Crystal & Space group & Method & Remark & Result & measured \\
\hline
ordered Mg$_{0.25}$Zn$_{0.75}$O & Pmm2 & HSE06 hybrid DFT & - & calculated bandgap energy 2.95 eV & Mg0.25Zn0.75O (alloy, P63mc): band gap = 3.83 eV (film, optical absorption) \\
AlAs$_6$Ga$_3$In$_2$ & P-4m2 & DFT-LDA & doubtful: it includes the strain energy of another functional's geometry & formation enthalpy -0.28 eV per atom & - \\
Cs3KRb2Au3I3 & Cm, no. 8 & DFT-LDA & - & calculated E$_g$ (direct) 2.907 eV & - \\
Ba2RhVO6 & Fm-3m & GGA-PBEsol & - & compression modulus 185 GPa & - \\
Mg$_4$S$_5$Sr & C2/m & GGA-PBEsol & without LO-TO splitting & top zone-centre optical mode 318 cm^-1 & - \\
CTa & Cmcm & PET-MAD-S 1.6 (machine-learned potential) & without LO-TO splitting & top zone-centre optical mode 620 cm^-1 & - \\
Cu2NiI4 & I-42m & GGA-PBEsol & - & net magnetization 0.00 μB/atom & - \\
Ag$_2$CaS$_4$Sn & I-42m & PET-MAD-S 1.6 (machine-learned potential) & without LO-TO splitting & top zone-centre optical mode 337 cm^-1 & - \\